crystal  symmetry  experimental value  method  result
triclinic C₁₅H₉Br₃N₂O₄S  P1̄  -  r2SCAN + spin-orbit coupling  valence spin splitting 0.00 meV; valence spin splitting coefficient α 0.00 eV Å; conduction spin splitting 0.00 meV; conduction spin splitting coefficient α 0.00 eV Å
monoclinic La₆Sb₃AsP₂  C2/m  -  r2SCAN+rVV10  band centre from the Fermi level (filled shells, Sb 5p) -1.47 eV; electrons per atom (filled shells, As 4s) 1.5; band centre from the Fermi level (filled shells, As 4s) -9.82 eV; electrons per atom (filled shells, As 4p) 3.9; band centre from the Fermi level (filled shells, As 4p) -1.84 eV; electrons per atom (filled shells, P 3p) 4.0
tetragonal Mg₅AuIn  P4/mmm  -  r2SCAN  states at the Fermi level 0.31 per eV per atom
orthorhombic YSc₄Se₅  Immm  -  r2SCAN  permittivity at 633 nm (ε1) -3.7; permittivity at 633 nm (ε2) 2.7
orthorhombic Sc₂PdCuAl₄  Amm2  -  r2SCAN  volume 17 Å³ per atom
orthorhombic YBi₂  Pnma  -  r2SCAN+rVV10  mean interband ε2 from 800 to 2500 nm 30
triclinic C₈H₂₄F₆N₇NiP  P1̄  volume = 9.01 Å³/atom (293 K, diffraction)  r2SCAN+rVV10  volume 8 Å³ per atom
orthorhombic Li₃TcO₄  Pmmn  -  r2SCAN  electron density of states mass 9.6 m_e; effective density of conduction states at 300 K 7.4e+20 per cm³; distance to the next conduction band of its spin 0.00 eV; hole mass 14 m_e; hole density of states mass 15 m_e; effective density of valence states at 300 K 1.5e+21 per cm³
monoclinic LiEuYSe₃  C2/m  -  r2SCAN  largest spin moment within a sphere 6.84 μB
monoclinic Pd₈AuTe₂  C2/m  -  r2SCAN  volume 17 Å³ per atom
cubic SrFeAl₃  Pm3̄m  -  r2SCAN  field gradient Vzz (Sr) 0.00 ×10²¹ V/m²; field gradient Vzz (Fe) 0.00 ×10²¹ V/m²; field gradient Vzz (Al) -5.82 ×10²¹ V/m²; field gradient's asymmetry (Al) 0.00; quadrupole coupling size (Al) 20.6 MHz; highest NQR line (Al) 6.19 MHz
monoclinic La₆BiSb₂As₃  C2/m  -  HSE06  calculated band gap with spin-orbit coupling 0.00 eV
tetragonal Pd₂PtSb  P4/mmm  -  r2SCAN  absorption of a small sphere in water (400 to 700 nm) 12 μm²/μm³; absorption of a small sphere in water (700 to 1350 nm) 4.5 μm²/μm³
monoclinic Pt₂IrS₆  C2/m  -  r2SCAN+rVV10  interband ε2 (0.5 eV) 25; interband ε2 (0.75 eV) 12; interband ε2 (1 eV) 6.5; interband ε2 (1.25 eV) 3.1; interband ε2 (1.5 eV) 5.2; interband ε2 (2 eV) 8.7
trigonal Ti₂Nb₄Mo₃  P3̄m1  -  r2SCAN  interband ε2 (0.5 eV) 192; interband ε2 (0.75 eV) 76; interband ε2 (1 eV) 33; interband ε2 (1.25 eV) 22; interband ε2 (1.5 eV) 21; interband ε2 (2 eV) 24
tetragonal CaGeTe₂  P4/mmm  -  r2SCAN+rVV10 shifted to the HSE06 gap  refractive index at 589 nm (across c) 3.28; refractive index at 589 nm (along c) 3.73
MgAgAu2  I-4m2  -  r2SCAN  absorption of a small sphere in water (400 to 700 nm) 31 μm²/μm³; absorption of a small sphere in water (700 to 1350 nm) 2.0 μm²/μm³
Ba6Sb2NSe  P21/c  -  r2SCAN+rVV10  magnetisation 0.030 T; spin polarisation at Fermi level 89 %
Cs2PdNp3O12  R-3m  -  r2SCAN  energy above hull 0.0 meV/atom; cohesive energy 5.41 eV/atom; density 6.76 g/cm³; formation energy with spin-orbit coupling -2.537 eV/atom
black P  Cmce  -  r2SCAN+rVV10  elastic constant (C11) 209 GPa; elastic constant (C12) 5.8 GPa; elastic constant (C13) 40.5 GPa; elastic constant (C22) 48.9 GPa; elastic constant (C23) -3.0 GPa; elastic constant (C33) 58.1 GPa
monoclinic KCu₃Te₂  C2/m  -  r2SCAN  mean Bader charge (K) 0.80 e; mean Bader charge (Cu) 0.17 e; mean Bader charge (Te) -0.66 e
monoclinic LaHfAuAs₃  P2₁/m  -  r2SCAN  permittivity at 633 nm (ε1) 13; permittivity at 633 nm (ε2) 12
NaCl-type NpTe  -  -  r2SCAN+rVV10  mean Bader basin volume (Np) 24.2 Å³; mean Bader basin volume (Te) 37.4 Å³
BaDy2PdO5  P4/mbm  -  r2SCAN  electrons per atom (filled shells, O 2p) 5.0; band centre from the valence band top (filled shells, O 2p) -2.58 eV